{"formula": "C18H15NO2", "sg": "P2_1, monoclinic", "case": "at 1.5 GPa", "experiment": "C18H15NO2 (P21) at ambient pressure: volume = 9.53 Å³/atom (193 K, diffraction)", "xc": "r2SCAN+D4", "volume [Å³ per atom]": 8.4}
{"formula": "Fe5Ge", "sg": "P-3m1", "case": "+0.5% biaxial strain in the (11-20) plane", "xc": "DFT-PBEsol", "volume [Å³ per atom]": 11.2}